Relaxed structures from a DFT study of Cd on Si's site in HfSiO4 (I41/amd)

They can include metastable forms and reference structures, such as a clean host or a free molecule. Learned potentials proposed many of the starting structures, and made any amorphous part.

A periodic cell (CdHf42O168Si41, charge -4), relaxed in r2SCAN:
252
Lattice="-13.1625 0 5.9708 -6.5812 -13.1625 0 3.2906 3.2906 14.927" pbc="T T T"
O -4.491 -8.218 0.318
Si -3.28 -4.923 0.751
O -6.768 -10.17 0.906
O -6.475 -12.75 0.988
O -9.877 -12.732 1.841
O -3.272 -6.139 1.831
O -3.263 -3.704 1.826
Si -6.573 -4.925 2.229
Hf -3.182 -1.608 2.275
Cd -5.827 -11.15 2.514
O -5.358 -8.21 2.642
O -5.336 -1.639 2.649
O -7.804 -8.201 2.652
O -1.134 -1.496 2.662
O -11.952 -11.503 3.331
O -7.79 -4.928 3.308
O -5.353 -4.921 3.307
O -7.849 -11.546 3.486
Si -6.581 -8.244 3.725
Hf -9.866 -4.936 3.72
Hf -3.276 -4.931 3.725
Si -6.552 -1.642 3.725
Hf -9.75 -11.521 3.788
O -9.884 -9.422 4.146
O -9.841 -2.862 4.114
O -3.259 -2.864 4.146
O -9.871 -6.996 4.155
O -3.276 -6.999 4.156
O -3.329 -0.443 4.199
O -13.168 -9.427 4.808
O -13.144 -6.994 4.807
O -6.568 -6.994 4.785
O -6.576 -2.867 4.795
O -6.583 -0.428 4.806
O -6.617 -9.413 4.853
Hf -6.634 -11.726 5.135
O -0.732 -0.578 5.086
Hf -13.145 -11.513 5.207
Si -9.874 -8.219 5.228
Hf -13.161 -4.903 5.236
Hf -6.571 -4.947 5.213
Si -9.851 -1.644 5.193
Si -3.296 -1.672 5.259
O -15.208 -11.56 5.619
O -17.615 -11.457 5.614
O -11.075 -4.928 5.629
O -8.646 -4.942 5.626
O -4.495 -4.934 5.629
O -2.06 -4.906 5.646
O -11.129 -11.509 5.69
O -8.692 -11.471 5.755
O -15.215 -8.182 6.282
O -11.092 -8.225 6.308
O -8.672 -8.214 6.322
O -4.49 -8.23 6.303
O -11.062 -1.659 6.251
O -4.556 -1.651 6.301
O -8.643 -1.646 6.274
O -2.202 -1.87 6.453
Si -16.415 -11.503 6.714
Hf -6.578 -8.278 6.686
Hf -13.162 -8.217 6.721
Si -9.859 -4.941 6.707
Si -3.285 -4.939 6.715
Hf -6.597 -1.643 6.719
Hf -0.086 -1.643 6.702
Hf -13.131 -1.523 6.735
Si -9.922 -11.515 6.768
O -13.171 -10.286 7.139
O -13.153 -6.157 7.142
O -6.583 -6.166 7.114
O -13.202 -3.743 7.075
O -6.576 -3.735 7.116
O -6.6 0.431 7.148
O -6.577 -10.277 7.182
O 0.057 0.401 7.195
O -16.287 -10.254 7.731
O -9.874 -6.156 7.787
O -3.277 -6.167 7.78
O -3.355 -3.763 7.838
O -9.828 -3.733 7.787
O -9.88 0.429 7.788
O -3.332 0.416 7.834
O -9.927 -10.3 7.854
Si -13.19 -11.504 8.219
Si -6.577 -11.51 8.212
Hf -16.448 -8.248 8.216
Hf -9.867 -8.227 8.216
Hf -3.291 -8.228 8.214
Si -6.587 -4.953 8.192
Si -13.158 -4.905 8.189
Hf -9.916 -1.658 8.191
Hf -3.323 -1.667 8.236
O -11.924 -1.847 8.521
O -14.364 -8.183 8.618
O -11.934 -8.21 8.634
O -7.804 -8.221 8.633
O -5.354 -8.215 8.634
O -7.791 -1.693 8.587
O -5.378 -1.645 8.638
O -1.232 -1.649 8.658
O -14.389 -11.497 9.312
O -11.964 -11.511 9.3
O -5.378 -4.956 9.279
O -14.361 -4.892 9.293
O -11.934 -4.923 9.265
O -7.799 -4.946 9.28
O -1.221 1.636 9.297
O 1.214 1.663 9.309
Hf -16.541 -11.62 9.74
Si -13.157 -8.183 9.706
Si -6.579 -8.223 9.699
Hf -9.875 -4.93 9.691
Hf -3.297 -4.939 9.685
Si -6.61 -1.645 9.696
Si 0.004 -1.641 9.706
Hf -3.301 1.646 9.718
Si -13.025 -1.324 9.754
O -12.058 0.054 9.96
O -16.411 -9.441 10.096
O -9.863 -9.438 10.14
O -9.863 -7.005 10.118
O -3.282 -7.003 10.116
O -9.885 -2.9 10.14
O -3.302 -2.852 10.123
O -9.615 -0.499 10.109
O -3.298 -0.419 10.142
O -13.155 -9.407 10.782
O -6.59 -9.44 10.779
O -13.154 -6.965 10.78
O -6.587 -7.004 10.776
O -6.6 -2.862 10.775
O -13.011 -2.754 10.76
O -6.597 -0.431 10.783
O 0.002 -0.426 10.789
Hf -13.192 -11.499 11.179
Si -16.441 -8.242 11.183
Si -9.861 -8.215 11.205
Si -3.281 -8.219 11.212
Hf -6.585 -4.937 11.182
Hf -13.142 -4.815 11.156
Si -9.859 -1.664 11.2
Si -3.293 -1.639 11.207
Hf 0.007 1.65 11.19
O -17.66 -11.462 11.609
O -11.086 -4.945 11.601
O -8.655 -4.943 11.61
O -4.511 -4.885 11.562
O -2.065 -4.874 11.554
O -2.076 1.647 11.615
O 2.081 1.613 11.575
O -4.513 1.655 11.612
O -15.214 -11.503 11.663
O -4.526 -8.215 12.243
O -15.229 -8.229 12.274
O -11.08 -8.21 12.277
O -8.648 -8.212 12.286
O -8.657 -1.691 12.306
O -11.08 -1.589 12.28
O -4.514 -1.637 12.276
O -2.07 -1.634 12.278
Si -3.283 -4.89 12.63
Si -16.463 -11.495 12.691
Hf -13.16 -8.198 12.675
Hf -6.559 -8.23 12.699
Si -9.875 -4.934 12.684
Hf -6.59 -1.636 12.684
Hf 0.007 -1.637 12.688
Si -3.295 1.653 12.69
O -13.141 -10.281 13.098
O -6.581 -10.311 13.086
O -13.147 -6.149 13.101
O -6.578 -6.14 13.092
O -13.158 -3.722 13.085
O -6.595 -3.71 13.082
O -6.569 0.435 13.1
O 0.014 0.43 13.104
O -3.263 -6.124 13.633
O -3.29 -3.679 13.716
O -16.454 -10.29 13.786
O -9.869 -10.289 13.764
O -9.875 -6.148 13.766
O -9.888 -3.718 13.761
O -9.878 0.448 13.777
O -3.291 0.436 13.767
Hf -9.86 -8.219 14.189
Si -13.157 -4.933 14.166
Si -6.595 -4.92 14.168
Hf -9.893 -1.632 14.167
Hf -3.288 -1.637 14.192
Si 0.014 1.649 14.187
Si -6.564 1.66 14.169
Hf -3.299 -8.232 14.283
O -5.413 -8.267 14.551
O -14.374 -8.215 14.589
O -11.938 -8.213 14.591
O -7.809 -8.22 14.618
O -11.934 -1.664 14.622
O -7.8 -1.641 14.595
O -5.369 -1.641 14.587
O -1.211 -1.626 14.601
O -14.378 -4.924 15.236
O -7.815 -4.929 15.241
O -5.388 -4.865 15.239
O -7.783 1.656 15.244
O -1.213 1.657 15.248
O -11.946 -4.92 15.256
O 1.222 1.648 15.265
O -5.349 1.656 15.252
Hf -3.301 -4.971 15.592
Si -13.157 -8.215 15.666
Si -6.569 -8.228 15.691
Hf -9.868 -4.927 15.673
Si -6.582 -1.646 15.669
Hf -9.87 1.652 15.669
Hf -3.255 1.661 15.684
O -16.442 -9.436 16.092
O -9.869 -9.427 16.086
O -9.873 -6.997 16.086
O -9.861 -2.862 16.083
O -3.289 -2.825 16.062
O -9.865 -0.431 16.077
O -3.287 -0.403 16.09
O -13.151 -9.437 16.733
O -13.158 -6.992 16.735
O -6.567 -6.988 16.734
O -6.568 -0.422 16.737
O -13.161 -2.855 16.759
O -6.586 -2.855 16.755
Hf -6.566 1.655 17.146
Si -9.858 -8.213 17.175
Hf -6.555 -4.951 17.164
Hf -13.155 -4.924 17.156
Si -9.864 -1.643 17.16
O -8.642 1.618 17.541
O -11.078 -4.915 17.576
O -8.649 -4.925 17.573
O -4.483 1.657 17.569
O -15.204 -8.22 18.217
O -11.098 -8.212 18.226
O -11.087 -1.651 18.23
O -8.642 -1.642 18.23
Si -9.862 1.627 18.628
Hf -13.17 -8.217 18.663
Si -9.86 -4.92 18.658
O -6.565 2.86 19.037
O -13.134 -6.129 19.05
O -13.169 -3.708 19.062
O -9.879 2.868 19.63
O -9.862 0.404 19.685
Si -13.149 -4.923 20.145
O -11.953 -1.658 20.548

A periodic cell (CdHf42O168Si41, charge -3, atomic moments summing to 0.7 μB), relaxed in r2SCAN:
252
Lattice="-13.1625 0 5.9708 -6.5812 -13.1625 0 3.2906 3.2906 14.927" pbc="T T T"
O -4.492 -8.212 0.313
Si -3.281 -4.928 0.747
O -6.704 -10.178 0.9
O -6.497 -12.769 0.953
O -9.863 -12.733 1.845
O -3.275 -6.145 1.826
O -3.264 -3.713 1.826
Si -6.573 -4.933 2.23
Hf -3.189 -1.616 2.273
Cd -5.906 -11.281 2.46
O -5.359 -8.26 2.638
O -7.807 -8.218 2.651
O -5.335 -1.641 2.652
O -1.133 -1.479 2.659
O -11.954 -11.509 3.327
O -7.79 -4.942 3.309
O -5.355 -4.937 3.31
O -7.838 -11.496 3.532
Si -6.583 -8.264 3.718
Hf -9.867 -4.947 3.718
Hf -3.278 -4.936 3.721
Si -6.554 -1.649 3.727
Hf -9.766 -11.524 3.784
O -9.896 -9.434 4.149
O -3.286 -7.015 4.143
O -9.843 -2.871 4.111
O -3.261 -2.87 4.143
O -9.872 -7.006 4.154
O -3.311 -0.444 4.201
O -6.565 -9.456 4.825
O -13.169 -9.435 4.809
O -13.155 -7.004 4.809
O -6.571 -7.024 4.786
O -6.576 -2.876 4.796
O -6.586 -0.435 4.81
O -0.668 -0.562 5.097
Hf -6.682 -11.697 5.231
Hf -13.151 -11.522 5.203
Si -9.877 -8.229 5.227
Hf -6.575 -4.955 5.209
Hf -13.159 -4.914 5.231
Si -9.851 -1.655 5.191
Si -3.299 -1.679 5.255
O -17.621 -11.486 5.599
O -15.211 -11.544 5.634
O -8.646 -4.954 5.622
O -11.076 -4.941 5.626
O -4.497 -4.944 5.624
O -2.063 -4.912 5.636
O -11.136 -11.515 5.686
O -8.708 -11.493 5.778
O -15.226 -8.221 6.291
O -11.09 -8.23 6.311
O -8.664 -8.24 6.311
O -4.493 -8.237 6.301
O -11.062 -1.673 6.251
O -8.644 -1.652 6.275
O -4.555 -1.659 6.298
O -2.194 -1.853 6.441
Si -16.431 -11.521 6.704
Hf -6.574 -8.278 6.686
Hf -13.163 -8.223 6.718
Si -9.86 -4.954 6.703
Si -3.286 -4.946 6.709
Hf -6.597 -1.653 6.717
Hf -13.133 -1.548 6.716
Si -9.947 -11.524 6.781
O -13.172 -10.293 7.14
O -13.162 -6.162 7.141
O -6.583 -6.178 7.11
O -13.189 -3.745 7.081
O -6.58 -3.744 7.113
O -6.597 0.423 7.147
O -6.588 -10.299 7.168
O 0.033 0.4 7.207
O -16.405 -10.291 7.765
O -9.872 -6.168 7.784
O -3.277 -6.173 7.775
O -3.349 -3.768 7.83
O -9.834 -3.744 7.784
O -9.897 0.422 7.791
O -3.351 0.41 7.843
O -9.943 -10.307 7.86
Si -13.185 -11.513 8.214
Hf -16.453 -8.239 8.206
Hf -9.872 -8.234 8.217
Hf -3.291 -8.232 8.205
Si -6.588 -4.963 8.189
Si -13.157 -4.912 8.19
Hf -9.904 -1.676 8.181
Hf -3.323 -1.676 8.236
Si -0.005 1.649 8.229
O -11.91 -1.797 8.542
O -14.373 -8.207 8.617
O -11.942 -8.215 8.63
O -7.805 -8.237 8.624
O -5.361 -8.232 8.623
O -7.793 -1.69 8.594
O -5.379 -1.657 8.637
O -1.234 -1.66 8.658
O -14.393 -11.506 9.303
O -11.973 -11.517 9.308
O -7.8 -4.955 9.277
O -5.377 -4.963 9.272
O -14.363 -4.897 9.289
O -11.933 -4.93 9.263
O -1.23 1.639 9.305
O 1.212 1.665 9.308
Hf -16.471 -11.619 9.742
Si -13.163 -8.193 9.704
Si -6.583 -8.232 9.696
Hf -9.873 -4.942 9.688
Hf -3.298 -4.943 9.68
Si -6.607 -1.651 9.699
Si 0.004 -1.647 9.705
Si -13.029 -1.29 9.739
Hf -3.306 1.639 9.727
O -12.114 0.211 9.871
O -16.427 -9.456 10.096
O -9.866 -9.446 10.14
O -9.863 -7.015 10.115
O -3.288 -7.011 10.105
O -9.873 -2.905 10.132
O -3.302 -2.861 10.12
O -9.657 -0.499 10.107
O -3.295 -0.424 10.143
O -13.01 -2.738 10.747
O -13.161 -9.419 10.779
O -6.591 -9.448 10.777
O -13.16 -6.972 10.774
O -6.588 -7.012 10.77
O -6.6 -2.868 10.778
O -6.6 -0.435 10.783
O 0.001 -0.43 10.785
Hf -13.141 -4.815 11.146
Hf -13.177 -11.508 11.187
Si -16.447 -8.248 11.18
Si -9.863 -8.222 11.205
Si -3.287 -8.227 11.199
Hf -6.587 -4.945 11.176
Si -9.855 -1.677 11.197
Si -3.293 -1.647 11.205
Hf 0.004 1.645 11.199
O -17.67 -11.458 11.592
O -15.231 -11.522 11.636
O -8.656 -4.951 11.606
O -11.086 -4.949 11.595
O -4.514 -4.89 11.554
O -2.068 -4.883 11.552
O -4.512 1.648 11.618
O -2.079 1.641 11.62
O -4.527 -8.224 12.237
O -15.232 -8.238 12.266
O -11.084 -8.218 12.275
O -8.65 -8.22 12.286
O -8.658 -1.693 12.304
O -11.086 -1.582 12.262
O -4.513 -1.641 12.274
O -2.071 -1.643 12.277
Si -3.289 -4.896 12.625
Si -16.476 -11.501 12.682
Hf -13.16 -8.2 12.67
Hf -6.564 -8.234 12.695
Si -9.877 -4.94 12.68
Hf -13.239 -1.664 12.681
Hf -6.587 -1.648 12.686
Hf 0.007 -1.646 12.686
Si -3.293 1.647 12.698
O -13.151 -10.292 13.09
O -6.578 -10.317 13.088
O -13.15 -6.156 13.094
O -6.582 -6.146 13.086
O -13.159 -3.73 13.077
O -6.595 -3.718 13.08
O -6.574 0.43 13.094
O 0.01 0.424 13.103
O -3.279 -6.131 13.629
O -3.293 -3.686 13.712
O -16.453 -10.297 13.775
O -9.869 -10.295 13.769
O -9.878 -6.151 13.765
O -9.892 -3.721 13.754
O -9.889 0.442 13.766
O -3.288 0.429 13.772
Hf -9.863 -8.224 14.188
Hf -3.302 -8.238 14.241
Si -13.158 -4.943 14.161
Si -6.599 -4.929 14.165
Hf -9.891 -1.64 14.168
Hf -3.288 -1.645 14.193
Si 0.012 1.641 14.188
Si -6.566 1.652 14.167
O -5.409 -8.257 14.549
O -14.376 -8.223 14.583
O -11.942 -8.222 14.586
O -7.807 -8.229 14.617
O -11.937 -1.667 14.613
O -7.801 -1.647 14.592
O -5.369 -1.648 14.585
O -1.211 -1.633 14.596
O -14.379 -4.931 15.232
O -7.817 -4.937 15.24
O -5.39 -4.884 15.236
O -7.785 1.647 15.239
O -5.351 1.648 15.249
O -11.948 -4.927 15.251
O 1.222 1.635 15.264
O -1.211 1.654 15.252
Hf -3.303 -4.97 15.583
Si -13.159 -8.224 15.662
Si -6.566 -8.232 15.689
Hf -9.869 -4.934 15.673
Si -6.583 -1.654 15.667
Hf -9.867 1.641 15.664
Hf -3.258 1.655 15.688
O -16.446 -9.445 16.082
O -9.872 -9.434 16.084
O -9.877 -7.005 16.083
O -9.867 -2.868 16.079
O -3.284 -2.836 16.066
O -9.867 -0.44 16.07
O -3.286 -0.413 16.091
O -13.158 -9.446 16.731
O -13.162 -7.002 16.732
O -6.565 -6.997 16.739
O -6.569 -0.431 16.735
O -13.158 -2.862 16.757
O -6.586 -2.864 16.752
Hf -6.561 1.644 17.144
Si -9.863 -8.22 17.172
Hf -6.562 -4.957 17.164
Hf -13.157 -4.933 17.152
Si -9.866 -1.652 17.157
O -11.082 1.598 17.54
O -8.64 1.605 17.534
O -11.082 -4.926 17.573
O -8.653 -4.931 17.572
O -4.482 1.647 17.569
O -15.211 -8.227 18.209
O -11.098 -8.219 18.23
O -11.088 -1.653 18.229
O -8.644 -1.651 18.228
Si -9.86 1.614 18.619
Hf -13.171 -8.224 18.652
Si -9.865 -4.929 18.656
O -13.145 -6.139 19.047
O -6.565 2.852 19.037
O -13.159 -3.715 19.06
O -9.879 2.857 19.617
O -9.861 0.398 19.685
Si -13.151 -4.933 20.139
O -11.951 -1.661 20.548

A periodic cell (CdHf16O64Si15, charge +4, net moment 2 μB), relaxed in HSE06 with forces of up to 0.22 eV/Å left:
96
Lattice="6.5812 -6.5812 5.9708 6.5812 6.5812 5.9708 -6.5812 -6.5812 5.9708" pbc="T T T"
Cd 1.051 0.746 1.792
O 1.182 -1.413 2.644
O -1.179 -1.62 2.672
Si 0 -1.588 3.797
Hf 3.553 1.714 3.775
O 3.263 -2.801 4.106
O 3.329 -0.373 4.128
O 0.068 -2.849 4.784
O 0.04 -0.394 4.882
Hf 0.053 -4.946 5.211
Si 3.311 -1.599 5.212
O 2.134 1.668 5.521
O -2.041 -4.884 5.621
O 2.119 -4.949 5.635
O 4.535 -4.762 5.632
O -4.527 -4.864 5.733
O 4.575 1.685 5.656
O 2.105 -1.591 6.294
O 4.537 -1.647 6.281
Si 3.329 -4.878 6.714
Si -3.211 -4.819 6.696
Hf 0.043 -1.645 6.733
Hf 6.615 -1.649 6.718
Si 3.307 1.67 6.688
Hf 6.524 4.595 6.849
O 6.756 -3.876 7.048
O 0.027 -6.119 7.107
O 0.042 -3.7 7.115
O 6.614 0.344 7.135
O 6.676 2.689 7.183
O -3.345 -6.06 7.806
O 3.412 -6.099 7.793
O 3.197 -3.683 7.8
O 3.292 0.461 7.764
O 3.297 2.873 7.772
O -3.245 -3.694 7.855
Hf -3.21 -8.259 8.204
Hf 3.276 -8.204 8.211
Si 0.076 -4.91 8.169
Hf 3.324 -1.617 8.199
Si 6.622 1.482 8.263
O -1.19 -8.143 8.603
O 1.231 -8.146 8.598
O 1.244 -1.662 8.625
O 5.408 -1.737 8.602
O 7.827 -1.677 8.624
O 5.292 -4.52 8.74
O -1.183 -1.633 8.666
O 6.279 -5.117 9.312
O -1.11 -4.906 9.285
O 1.238 -4.919 9.293
O 5.397 1.593 9.29
O 7.833 1.559 9.312
Si 0.027 -8.118 9.662
Hf 3.222 -4.886 9.69
Si 0.048 -1.698 9.682
Si 6.611 -1.705 9.699
Hf 3.339 1.675 9.659
Hf 9.881 1.666 9.715
O 3.319 -9.412 10.107
O 3.336 -6.974 10.112
O 3.279 -2.827 10.133
O 9.883 -2.842 10.127
O 3.285 -0.391 10.124
O 9.97 -0.409 10.144
O 0.367 -0.267 10.597
O 0.017 -9.314 10.752
O 0.028 -6.95 10.767
O 6.633 -2.919 10.779
O -0.003 -2.81 10.839
O 6.576 -0.471 10.763
Hf -0.021 -11.287 11.029
Si 3.329 -8.197 11.191
Hf 0.078 -4.978 11.212
Si 3.264 -1.607 11.204
Si 9.896 -1.634 11.209
Hf 6.608 -4.919 11.44
O 4.534 -4.909 11.54
O 2.11 -4.922 11.611
O 12.981 -0.069 11.917
O 2.109 -8.222 12.268
O 4.542 -8.213 12.277
O 11.089 -1.757 12.309
O 2.049 -1.627 12.312
O 4.489 -1.606 12.28
O 8.675 -1.59 12.271
Si 3.341 -4.92 12.669
Hf 6.601 -1.598 12.653
O 6.587 -3.675 13.14
O 6.64 -6.117 13.186
O 3.31 -3.706 13.748
O 3.352 -6.119 13.754
Hf 3.317 -8.168 14.186
Si 6.621 -4.877 14.213
O 5.384 -4.87 15.244
O 7.836 -4.777 15.255

A periodic cell (CdHf16O64Si15, charge +3, net moment 1 μB), relaxed in HSE06 with forces of up to 0.13 eV/Å left:
96
Lattice="6.5812 -6.5812 5.9708 6.5812 6.5812 5.9708 -6.5812 -6.5812 5.9708" pbc="T T T"
O -1.206 -1.59 2.61
O 1.182 -1.585 2.608
Si -0.01 -1.623 3.718
Hf 3.347 1.54 3.859
O 3.255 -2.903 4.124
O 3.341 -0.5 4.17
O -0.004 -2.861 4.765
O -0.05 -0.455 4.829
Hf -0.011 -4.922 5.228
Si 3.276 -1.716 5.224
O 4.461 -5.014 5.537
O -2.127 -4.974 5.602
O 2.043 -4.943 5.613
O 4.569 1.622 5.678
O -4.645 -4.945 5.794
O 2.157 1.625 5.761
O 2.077 -1.683 6.312
O 4.501 -1.699 6.288
Si -3.289 -5 6.714
Si 3.261 -4.97 6.664
Hf 0.002 -1.651 6.693
Hf 6.513 -1.391 6.654
Hf 6.576 4.794 6.736
Si 3.382 1.627 6.784
O -0.023 -6.154 7.133
O -0.041 -3.718 7.115
O 6.594 0.511 7.097
O 6.595 2.856 7.12
O 6.162 -4.524 7.157
O -3.246 -6.176 7.813
O 3.236 -6.169 7.767
O 3.328 -3.767 7.762
O -3.241 -3.723 7.751
O 3.379 0.406 7.838
O 3.378 2.845 7.84
O 5.692 -5.489 7.946
Hf -3.284 -8.248 8.196
Hf 3.264 -8.245 8.208
Si -0.031 -4.931 8.184
Cd 7.794 -3.671 8.186
Hf 3.264 -1.675 8.213
Si 6.59 1.676 8.225
O -1.212 -8.287 8.633
O 1.2 -8.275 8.643
O 5.382 -1.654 8.556
O 7.76 -1.575 8.597
O -1.179 -1.576 8.657
O 1.217 -1.606 8.655
O 5.367 -5.026 9.106
O -1.199 -4.919 9.297
O 1.19 -4.911 9.26
O 5.385 1.649 9.284
O 7.802 1.631 9.265
O 7.912 -5.181 9.517
Si -0.011 -8.253 9.71
Hf 3.185 -4.963 9.675
Si 0.026 -1.599 9.741
Si 6.522 -1.604 9.708
Hf 3.328 1.627 9.703
Hf 9.846 1.632 9.65
O 3.273 -9.467 10.141
O 3.25 -7.038 10.115
O 3.292 -2.873 10.088
O 9.845 -2.875 10.088
O 9.859 -0.451 10.087
O 3.274 -0.444 10.134
O -0.014 -6.99 10.745
O 6.586 -2.893 10.671
O 0.008 -2.841 10.779
O 6.544 -0.424 10.783
O -0.023 -9.42 10.881
O 0.002 -0.421 10.903
Hf -0.051 -11.512 10.95
Hf 0.026 -4.894 11.135
Si 3.26 -8.249 11.204
Hf 6.73 -4.983 11.193
Si 3.283 -1.671 11.19
Si 9.858 -1.667 11.179
O 4.541 -4.938 11.484
O 2.094 -4.938 11.579
O 2.033 -8.268 12.29
O 4.485 -8.218 12.279
O 2.064 -1.662 12.266
O 4.503 -1.679 12.26
O 8.651 -1.67 12.265
O 11.086 -1.652 12.25
Si 3.36 -4.925 12.61
Hf 6.573 -1.646 12.686
O 6.625 -3.719 13.042
O 6.627 -6.162 13.073
O 3.332 -6.138 13.704
O 3.316 -3.735 13.712
Si 6.621 -4.927 14.096
Hf 3.405 -8.152 14.18
O 5.391 -4.928 15.164
O 7.805 -4.927 15.22

A periodic cell (CdHf16O64Si15, charge +2), relaxed in HSE06 with forces of up to 0.22 eV/Å left:
96
Lattice="6.5812 -6.5812 5.9708 6.5812 6.5812 5.9708 -6.5812 -6.5812 5.9708" pbc="T T T"
O -1.198 -1.596 2.604
O 1.193 -1.601 2.618
O 1.368 1.363 3.553
Si -0.008 -1.627 3.719
Hf 3.359 1.536 3.873
O 3.264 -2.916 4.137
O 3.353 -0.511 4.167
O -0.003 -2.867 4.766
O -0.065 -0.462 4.829
Hf 0.009 -4.927 5.225
Si 3.271 -1.719 5.227
O 4.453 -5.08 5.525
O -2.111 -4.981 5.596
O 2.059 -4.959 5.618
O 4.575 1.608 5.689
O -4.629 -4.965 5.808
O 2.15 1.637 5.763
O 2.062 -1.671 6.304
O 4.486 -1.682 6.298
Si -3.264 -5.013 6.715
Si 3.288 -4.986 6.679
Hf -0.004 -1.642 6.704
Hf 6.501 -1.48 6.672
Hf 6.578 4.789 6.742
Si 3.375 1.627 6.786
O 6.081 -4.089 7.041
O -0.014 -6.153 7.128
O -0.03 -3.718 7.122
O 6.607 0.461 7.105
O 6.6 2.836 7.119
O 3.278 -3.753 7.74
O -3.22 -6.19 7.811
O 3.227 -6.179 7.782
O -3.215 -3.737 7.753
O 3.357 0.407 7.842
O 3.382 2.846 7.841
O 5.674 -5.244 7.872
Cd 7.801 -3.793 8.124
Hf -3.277 -8.257 8.202
Hf 3.273 -8.24 8.212
Si -0.006 -4.935 8.19
Hf 3.263 -1.68 8.216
Si 6.592 1.641 8.217
O -1.207 -8.273 8.621
O 1.211 -8.254 8.635
O 5.367 -1.614 8.586
O 7.763 -1.645 8.595
O -1.188 -1.577 8.668
O 1.212 -1.596 8.66
O 5.35 -4.852 9.138
O -1.181 -4.934 9.302
O 1.21 -4.921 9.267
O 5.385 1.631 9.278
O 7.807 1.622 9.262
Si -0.004 -8.235 9.694
Hf 3.254 -4.956 9.662
Si 6.537 -1.618 9.706
Hf 3.321 1.624 9.7
Hf 9.854 1.613 9.658
Si 0.021 -1.592 9.751
O 3.279 -9.472 10.144
O 3.272 -7.042 10.119
O 3.28 -2.865 10.088
O 9.86 -2.891 10.096
O 9.841 -0.471 10.082
O 3.263 -0.438 10.144
O 6.6 -2.879 10.706
O -0.016 -9.413 10.835
O -0.014 -7.003 10.76
O 0.012 -2.844 10.783
O 6.571 -0.426 10.777
O 0.008 -0.417 10.917
Hf -0.068 -11.484 11.009
Hf 6.706 -4.978 11.141
Hf 0.047 -4.917 11.141
Si 3.266 -8.251 11.206
Si 3.28 -1.67 11.193
Si 9.864 -1.68 11.18
O 4.546 -4.94 11.501
O 2.104 -4.942 11.588
O 11.093 -1.657 12.25
O 2.04 -8.279 12.288
O 4.487 -8.227 12.285
O 2.067 -1.671 12.278
O 4.506 -1.679 12.254
O 8.662 -1.677 12.269
Si 3.361 -4.935 12.62
Hf 6.583 -1.657 12.677
O 6.621 -6.159 13.075
O 6.623 -3.716 13.054
O 3.334 -6.151 13.711
O 3.326 -3.741 13.721
Si 6.624 -4.927 14.108
Hf 3.384 -8.176 14.181
O 5.394 -4.928 15.182
O 7.805 -4.919 15.237

A periodic cell (CdHf16O64Si15, charge +1, net moment 1 μB), relaxed in HSE06 with forces of up to 0.32 eV/Å left:
96
Lattice="6.5812 -6.5812 5.9708 6.5812 6.5812 5.9708 -6.5812 -6.5812 5.9708" pbc="T T T"
O -1.205 -1.677 2.638
O 1.184 -1.596 2.627
Si -0.007 -1.651 3.74
O 1.389 1.311 3.663
Hf 3.359 1.562 3.879
O 3.273 -2.898 4.13
O 3.334 -0.497 4.151
O 0.017 -2.889 4.781
O -0.066 -0.496 4.869
Hf 0.02 -4.936 5.218
Si 3.252 -1.697 5.218
O 4.484 -5.058 5.571
O -2.095 -4.941 5.621
O 2.081 -4.925 5.628
O -4.582 -4.979 5.738
O 4.571 1.619 5.694
O 2.148 1.659 5.809
O 2.053 -1.68 6.312
O 4.458 -1.616 6.278
Hf 6.509 -1.602 6.559
Si -3.276 -4.988 6.718
Si 3.309 -4.97 6.695
O 6.266 -3.607 6.732
Hf -0.009 -1.643 6.744
Hf 6.571 4.792 6.747
Si 3.384 1.635 6.805
O -0.008 -6.128 7.096
O -0.02 -3.704 7.132
O 6.608 0.431 7.106
O 6.604 2.826 7.134
O -3.251 -6.181 7.796
O 3.198 -6.167 7.784
O 3.344 -3.754 7.776
O -3.313 -3.744 7.784
O 3.361 0.417 7.857
O 3.401 2.856 7.853
O 5.762 -5.723 8.109
Hf -3.285 -8.24 8.191
Hf 3.279 -8.231 8.2
Si -0.01 -4.927 8.185
Cd 7.581 -4.005 8.162
Hf 3.284 -1.665 8.213
Si 6.596 1.6 8.213
O -1.217 -8.153 8.533
O 1.217 -8.132 8.535
O 7.785 -1.716 8.599
O 5.355 -1.625 8.588
O -1.201 -1.568 8.683
O 1.208 -1.582 8.681
O 5.359 -5.212 9.239
O -1.192 -4.927 9.286
O 1.201 -4.915 9.266
O 5.395 1.615 9.293
O 7.813 1.61 9.27
Si -0.001 -8.118 9.579
Hf 3.221 -4.959 9.677
Si 6.547 -1.651 9.669
Hf 3.312 1.627 9.719
Hf 9.871 1.618 9.675
Si 0.009 -1.554 9.775
O 3.264 -9.458 10.133
O 3.283 -7.037 10.114
O 3.274 -2.876 10.093
O 9.902 -2.889 10.11
O 9.84 -0.463 10.088
O 3.268 -0.443 10.142
O 0.019 -9.359 10.571
O -0.012 -6.957 10.711
O 6.56 -2.924 10.676
O 0 -2.827 10.798
O 6.593 -0.457 10.756
O 0.002 -0.385 10.946
Hf -0.056 -11.354 11.063
Si 3.278 -8.245 11.2
Hf 6.701 -5.006 11.21
Hf 0.036 -4.916 11.169
Si 3.27 -1.673 11.187
Si 9.878 -1.672 11.178
O 4.532 -4.938 11.526
O 2.098 -4.939 11.593
O 4.497 -1.684 12.233
O 8.663 -1.7 12.239
O 4.488 -8.259 12.293
O 2.057 -8.239 12.263
O 2.062 -1.673 12.279
O 11.09 -1.638 12.269
Si 3.348 -4.937 12.64
Hf 6.58 -1.641 12.628
O 6.608 -6.143 13.104
O 6.606 -3.698 13.076
O 3.327 -6.153 13.723
O 3.313 -3.736 13.73
Si 6.615 -4.906 14.143
Hf 3.334 -8.2 14.179
O 5.382 -4.912 15.201
O 7.817 -4.912 15.233
